Computed values

When face-centered cubic Rh is calculated with DFT-PBE, the bulk modulus is 261 GPa. In the lab, Rh (Fm-3m) shows a bulk modulus of 270.4 GPa (measurement temperature between 1 and 300 K). We ran WC on LiMgH2 (P4/mmm, no. 123) (at 10 GPa) and found that its density of states within about 0.2 eV of the Fermi level is 0.202 states/eV per atom and its mean Fermi velocity is 6.626 10⁵ m/s. When La2MnAlO6 (P4/mmm, no. 123) is calculated with DFT (LDA) (remark: doubtful), the density of states within about 0.2 eV of the Fermi level is 0.215 states/eV per atom and the spin polarisation near the Fermi level is -44.82 %. We ran DFT-r2SCAN on ordered GaAs0.75Sb0.25 (R3m, no. 160) (-2.4% equibiaxial strain in (0001)) and found that its strain normal to the (0001) plane is 1.034 %. We ran SevenNet-0 (machine-learned potential) on ordered Hf0.25Zr0.75S2 (Amm2, no. 38) and found that its lowest optical phonon at the zone centre (negative if imaginary) is 65.78 cm⁻¹. We ran DFT-PBE on a sheet of CrBi2S2Te2 (+4.5% biaxial strain in its plane) and found that its density of states within about 0.2 eV of the Fermi level is 0.537 states/eV per atom, its spin polarisation near the Fermi level is 99.12 %, its largest spin moment on one atom is 3.623 μB, its energy relative to the unstrained cell is 24.49 meV/atom and its mean in-plane stress, positive in tension is 3.966 N/m. We ran DFT-PBEsol on cubic AlSb (uniaxially strained by +1% along [111], zero transverse strain) and found that its calculated smallest direct gap is 1.341 eV. In the lab, unstrained AlSb (F-43m) shows a smallest direct gap of 2.22 eV (300 K, optical). When AlB3N2P2 (P3m1, no. 156) (at 1 GPa) is calculated with GFN1-xTB (tight binding), the density of states within about 0.2 eV of the Fermi level is 0.110 states/eV per atom. When Cu2SiO4 (I-42m, no. 121) is calculated with DFT-PBE, the density of states within about 0.2 eV of the Fermi level is 0.447 states/eV per atom. We ran DFT-PBEsol on KAuH2O2 (Pm, no. 6) (remark: doubtful) and found that its lattice constant a is 3.053 Å. We ran r²SCAN+rVV10 on ordered Hg0.5Cd0.5Te (P63mc, no. 186) (remark: doubtful: the gap is so narrow that the bands may be crossed or inverted) and found that its calculated smallest direct gap is 0.055 eV. We ran MACE-MPA-0 (machine-learned potential) on HfZr2NbO8 (I-4, no. 82) (remark: without LO-TO splitting) and found that its top optical phonon is 651 cm-1. We ran PET-OMat-S (machine-learned potential) on WTa6 (Fmmm, no. 69) and found that its volume is 17.9 Å³/atom. We ran DFT-PBE on CoNiCu2 (Imm2, no. 44) (-1.5% axial strain in the [001] direction) and found that its net moment is 0.50 μB/atom. We ran mBJ on LiFeS2O8 (C2/m, no. 12) and found that its largest spin moment on one atom is 4.241 μB. In experiments on LiFeS2O8 (P21/c), the ordered moment is 4.33 μB (for Fe, 1.85 K, neutron powder diffraction). When ordered Ge0.5Sn0.5O2 (F-43m, no. 216) is calculated with DFT-r2SCAN, the calculated band gap is 2.72 eV.